Simulation summary

With r²SCAN+rVV10, we obtain for Sb3AsSe6 (space group #11) a volume of 28 Å³ per atom. Calculations on Tl2PbI2Cl2 (space group #139) with r²SCAN+rVV10 yield a volume of 38 Å³ per atom. Calculations on Ag3WBr2Cl6 (space group #12) with r²SCAN+U+rVV10 yield a volume of 25 Å³ per atom. Calculations on Ta2VSe2S4 (space group #160) with r²SCAN+rVV10 yield a volume of 20 Å³ per atom. With r2SCAN, we obtain for HfZr3 (space group #25) a volume of 23 Å³ per atom. Calculations on K3Tl3CoO8 (space group R-3m) with r2SCAN yield a volume of 16 Å³ per atom. With r2SCAN, we obtain for Ba7In2P2 (space group #65) a volume of 42 Å³ per atom. Calculations on Au2ZnIn (space group #99) with r2SCAN yield a volume of 18 Å³ per atom. With r2SCAN, we obtain for Ca2Cu4SbAs3 (space group #115) a volume of 19 Å³ per atom. With r2SCAN, we obtain for La3Si (space group Pnma) a volume of 33 Å³ per atom. With r2SCAN, we obtain for Mg3Co2Ga3 (space group Pnma) a volume of 17 Å³ per atom. With r²SCAN+rVV10, we obtain for CsRb2AlAs2 (space group #72) a volume of 35 Å³ per atom. Calculations on CoMo2Sb2O10 (space group C2/c) with r²SCAN+U yield a volume of 13 Å³ per atom. Calculations on KCaCl3 (space group #63) with r²SCAN+rVV10 yield a volume of 27 Å³ per atom. Calculations on La7Zn3N2 (space group #65) with r2SCAN yield a volume of 26 Å³ per atom. Calculations on SrCaRh (space group #51) with r2SCAN yield a volume of 29 Å³ per atom. Calculations on TaRhSi (space group Pnma) with r2SCAN yield a volume of 14 Å³ per atom. As measured, TaRhSi (Pnma) has a volume of 14.51 Å³/atom (diffraction). With r²SCAN+rVV10, we obtain for K3Ga2Sb2 (space group #71) a volume of 34 Å³ per atom. Calculations on Ag2MnGaS4 (space group #82) with r2SCAN yield a volume of 22 Å³ per atom. With r2SCAN, we obtain for AcH2F (space group #194) a volume of 15 Å³ per atom. Calculations on C7H8N2O3S (space group #2) with r²SCAN+rVV10 yield a volume of 9 Å³ per atom. In the lab, it shows a volume of 9.94 Å³/atom (298 K, diffraction). Calculations on CrNiPd4 (space group C2/m) with r2SCAN yield a volume of 14 Å³ per atom. Calculations on Ta4Pd3Se12 (space group #12) with r²SCAN+rVV10 yield a volume of 22 Å³ per atom. With r2SCAN, we obtain for HfZn2 (space group #194) a volume of 17 Å³ per atom. When HfZn2 (Fd-3m) is measured, the volume is 16.34 Å³/atom (diffraction). With r2SCAN, we obtain for Y4RuCu (space group #15) a volume of 25 Å³ per atom. With r²SCAN+rVV10, we obtain for CsRb3Ag2P2 (space group #6) a volume of 31 Å³ per atom. Calculations on Sr3Zn2Al (space group #62) with r2SCAN yield a volume of 33 Å³ per atom. Calculations on Pd5GeSb (space group #123) with r2SCAN yield a volume of 16 Å³ per atom. With r²SCAN+rVV10, we obtain for KMgCrSe3 (space group #11) a volume of 25 Å³ per atom. Calculations on Na3PrHo2Se6 (space group C2/m) with r²SCAN+rVV10 yield a volume of 26 Å³ per atom. Calculations on Sc3Ni4Zn4 (space group #71) with r2SCAN yield a volume of 15 Å³ per atom. With r2SCAN, we obtain for NbVNi4 (space group #12) a volume of 12 Å³ per atom.